Hf3ZrN4 [I4/mmm], -1.2% biaxial strain in the (110) plane / DFT-PBE / strain perpendicular to the (110) plane: 0.870 %
Cs2InYBr6 [Fm-3m] / DFT-PBEsol / min. optical phonon freq. at Γ (imag. as negative): -30.71 cm-1
Zr2InC MAX phase [P63/mmc] / DFT-PBEsol / formation energy: -0.79 eV per atom
monoclinic ordered W$_{0.75}$Mo$_{0.25}$Si$_2$ [P2/m], +1.5% (010) biaxial strain / PET-MAD-S 1.6 (machine-learned potential) / E$_{strained}$ − E$_{unstrained}$: 9.293 meV per atom / mean biaxial stress (tension positive): 7.295 GPa
In2SeS [P-3m1], -0.5% biaxial strain in the (0001) plane / PBE+D3(BJ) / average electron effective mass: 0.11 m₀
ordered AlSe$_{0.5}$S$_{0.5}$, sheet / DFT-PBE / average electron effective mass: 0.53 m₀
Hf2Zr2SnS10 [P-3m1] / DFT-PBE / calculated smallest direct gap: 1.446 eV
monoclinic ordered Sc$_{0.375}$In$_{0.25}$Al$_{0.375}$N [C2/m], C2/m ordered phase, 67% dissimilar pairs / DFT-PBEsol / density: 5.465 g cm⁻³ / avg. NN distance r$_{NN}$: 2.099 Å / lattice constant a: 9.807 Å / b-axis lattice constant: 4.448 Å / length of lattice vector c: 8.654 Å / β (conventional cell): 116.2 °
KLaSn2O6 [P4/mmm], +1.5% biaxial strain in the (110) plane / BLYP+D3(BJ) / E$_{strained}$ − E$_{unstrained}$: 5.422 meV per atom / mean biaxial stress (tension positive): 4.043 GPa
monoclinic ordered W$_{0.25}$Mo$_{0.75}$N [C2/m] / DFT (r2SCAN) / lattice constant a: 12.41 Å / b-axis lattice constant: 2.853 Å / length of lattice vector c: 4.952 Å / density: 10.89 g cm⁻³ / avg. NN distance r$_{NN}$: 2.161 Å / β (conventional cell): 113.3 °
hexagonal MoNbSe$_4$ [P-6m2], at p = 6 GPa / rev-vdW-DF2 / average volume per atom: 19.2 Å3/atom
hexagonal AsO$_7$SbSi [P6$_3$], at p = 20 GPa / DFT-PBE / calculated smallest direct gap: 2.206 eV
L10 FeNi [P4/mmm], +3% uniaxial deformation along [001] / DFT-PBEsol / average volume per atom: 10.9 Å3/atom [expt.: unstrained FeNi (P4/mmm): volume = 11.49 Å³/atom (diffraction)]
rhombohedral AlAsGaN [R3m], -0.75% (0001) biaxial strain / DFT (r2SCAN) / strain perpendicular to the (0001) plane: 0.357 %
rhombohedral C$_5$Si$_9$ [R3m] / rSCAN (remark: doubtful: it includes the strain energy of another functional's geometry) / formation energy: 0.11 eV per atom
AlB5P6 [Amm2] / DFT-PBE (remark: doubtful: it includes the strain energy of another functional's geometry) / formation energy: 0.15 eV per atom